When IrSF (Pbcn) is calculated with r2SCAN+rVV10, the mean atomic volume is 14.3 A^3/atom. We ran r2SCAN+rVV10 on MgNi2Bi (P3) and found that its mean atomic volume is 17.3 A^3/atom. When ScAl2N3 (P3m1) is calculated with r²SCAN, the mean atomic volume is 10.8 A^3/atom. When MgCdSi (F-43m) is calculated with r²SCAN, the mean atomic volume is 21.3 A^3/atom. We ran r²SCAN on Ir3Cu5 (P4/n) and found that its mean atomic volume is 12.8 A^3/atom. When Li2CaF4 (I422) is calculated with r2SCAN+rVV10, the mean atomic volume is 10.8 A^3/atom. Measurements on Co3Se4 (C2/m) find a volume of 16.40 Å³/atom (diffraction). When bornhardtite (Co3Se4) is calculated with r²SCAN, the mean atomic volume is 17.8 A^3/atom. When Ba2HfNbTe6 (P21) is calculated with r²SCAN, the mean atomic volume is 35.4 A^3/atom.